Simulation summary

hybrid DFT (HSE06) gives 1T-germanium disulfide a calculated smallest valence-to-conduction band gap at the same k-point of 2.054 eV.
SCAN gives Sn$_{2}$Ge$_{3}$S$_{2}$Te$_{3}$ (Cm, No. 8) a calculated smallest valence-to-conduction band gap at the same k-point of 0.640 eV.
hybrid DFT (HSE06) gives HfZr$_{3}$O$_{8}$ (Pmmm, No. 47) a calculated smallest valence-to-conduction band gap at the same k-point of 4.980 eV.
DFT (r2SCAN) predicts that Mg$_{3}$Cd$_{3}$Zn$_{2}$O$_{8}$ (Pmm2, No. 25) has a calculated smallest valence-to-conduction band gap at the same k-point of 1.470 eV.
DFT-PBEsol gives Mg$_{5}$Zn$_{3}$Se$_{8}$ (R3m, No. 160) a calculated smallest valence-to-conduction band gap at the same k-point of 0.474 eV.
LAK predicts that InB$_{3}$O$_{6}$ (C2, No. 5) (on the lattice of BiB3O6) has a calculated smallest valence-to-conduction band gap at the same k-point of 2.630 eV.
GLLB-SC gives Ge$_{2}$SSe (P2$_{1}$/m, No. 11) (-0.8% uniaxial strain along [100]) a calculated smallest valence-to-conduction band gap at the same k-point of 1.772 eV. In the lab, unstrained Ge2SSe (alloy, Pnma) shows a smallest direct gap of 1.38 eV (polarised absorption and photoreflectance).
DFT (r2SCAN) gives CdZnSn$_{2}$O$_{6}$ (R3, No. 146) a calculated smallest valence-to-conduction band gap at the same k-point of 2.043 eV.
PBE+D3 predicts that trigonal tellurium (P3$_{1}$21, No. 152) (+2.4% biaxial strain in the (0001) plane, other dimensions held) has a calculated smallest valence-to-conduction band gap at the same k-point of 0.210 eV. Measurements on unstrained Te (hexagonal, P3121) find a band gap of 0.32 eV (electrical conductivity).
DFT (LDA) predicts that ScInN$_{2}$ (R$\bar{3}$m, No. 166) has a calculated smallest valence-to-conduction band gap at the same k-point of 2.712 eV.
GW (G0W0@PBE) gives yttrium scandate (P3m1, No. 156) (on the lattice of InScO3) a calculated smallest valence-to-conduction band gap at the same k-point of 6.191 eV.
DFT (r2SCAN) predicts that pyrargyrite (silver thioantimonite) has a calculated smallest valence-to-conduction band gap at the same k-point of 1.742 eV.
GFN1-xTB (tight binding) gives SnSi$_{9}$ (I$\bar{4}$m2, No. 119) a calculated smallest valence-to-conduction band gap at the same k-point of 0.387 eV.
DFT (r2SCAN) gives a two-dimensional (2D) nanosheet of HfZrSe$_{6}$ (+2% biaxial strain in its plane) a calculated smallest valence-to-conduction band gap at the same k-point of 1.111 eV.
HSE06@PBE predicts that delta-cesium lead iodide has a calculated smallest valence-to-conduction band gap at the same k-point of 3.156 eV.
HSE06@PBE gives MoSSe (P3m1) (+0.5% biaxial strain in the (0001) plane) a calculated smallest valence-to-conduction band gap at the same k-point of 1.118 eV.